Benchmark for EuIrGe3 (I4mm)

Lattice constant a. Calculations give 4.401 Å with vdW-DF-cx, 4.409 Å with r2SCAN+D4, 4.445 Å with hybrid DFT (HSE06), 4.491 Å with BEEF-vdW, 4.347 Å with DFT (LDA), 4.468 Å with LAK, 4.484 Å with revPBE, 4.51 Å with rVV10, 4.385 Å with DFT-PBEsol, 4.426 Å with DFT (r2SCAN), 4.456 Å with DFT-PBE, 4.431 Å with r2SCAN0, 4.445 Å with PBE0 and 4.397 Å with PBE+D3. In the lab it is 4.43 Å (tetragonal BaNiSn3-type, powder XRD).

Lattice constant c. Calculations give 10 Å with DFT-PBEsol, 10.31 Å with BLYP, 10.04 Å with PBE+D3, 10.18 Å with LAK, 10.19 Å with B3LYP, 9.989 Å with r2SCAN0, 10.14 Å with DFT-PBE, 9.948 Å with HSEsol, 10.03 Å with PBE0, 10.04 Å with DFT (r2SCAN), 10.04 Å with hybrid DFT (HSE06), 9.924 Å with DFT (LDA), 10.02 Å with r2SCAN+rVV10 and 10.2 Å with rVV10. Measurements give 10.041 Å (tetragonal BaNiSn3-type, powder XRD).

Net moment. Calculations give 1.39 μB/atom with hybrid DFT (HSE06), 1.388 μB/atom with B3LYP, 1.414 μB/atom with r2SCAN0, 0 μB/atom with DFT (r2SCAN), 1.342 μB/atom with DFT-PBEsol, 1.384 μB/atom with HSE06+D3 and 1.388 μB/atom with PBE0. Experiment gives 1.4 μB (saturation moment per atom, single crystal, in a saturating field, high-field magnetization).

Bulk modulus. Calculations give 103 GPa with r2SCANh, 87.2 GPa with revPBE, 102 GPa with PBE+D3, 98.4 GPa with hybrid DFT (HSE06), 98.5 GPa with PBE0, 82.5 GPa with PET-OMat, Reuss's bound at 300 K, on a structure that the potential relaxed and DFT didn't, 105 GPa with DFT-PBEsol, 107 GPa with r2SCAN+rVV10, 113 GPa with HSE06+D3, 92.6 GPa with DFT-PBE, 104 GPa with r2SCAN0, 102 GPa with DFT (r2SCAN), 107 GPa with r2SCAN+D3 and 112 GPa with DFT (LDA). In the lab it is 101.4 GPa (powder, synchrotron XRD in neon).